Simulation summary

Task: estimate the PBE result for Mo4NiPtAg2 (space group Pmm2) (1 + 1 superlattice).
Answer: atomic volume 15.4 Å3/atom

Q: What does PET-OMat-S (machine-learned potential) give for rock-salt HfN (space group Fm-3m)?
A: The atomic volume is 11.6 Å3/atom.
Experiment gives HfN (Fm-3m) a volume of 11.53 Å³/atom (diffraction).

Task: estimate the PW91 result for chalcopyrite AgAlSe2.
Answer: atomic volume 25.6 Å3/atom
When it is measured, the volume is 23.83 Å³/atom (diffraction).

Task: estimate the PET-MAD-S 1.6 (machine-learned potential) result for ordered Hf0.5Ti0.5Ge (space group Amm2).
Answer: atomic volume 17.1 Å3/atom

Task: estimate the PET-MAD-S 1.6 (machine-learned potential) result for 2H-GaSb.
Answer: atomic volume 28.9 Å3/atom

Q: What does MACE-MPA-0+D3(BJ) (machine-learned potential) give for ordered Ge0.5Si0.5O2 (space group Pmn21)?
A: The atomic volume is 8.7 Å3/atom.

Task: estimate the PBEsol result for ordered GaP0.5Sb0.25As0.25 (space group Pm) (2 + 2 superlattice).
Answer: atomic volume 22.6 Å3/atom

Q: What does PBE give for Be8Cu2MgCd (space group P-4m2) (1 + 1 superlattice)?
A: The atomic volume is 10.4 Å3/atom.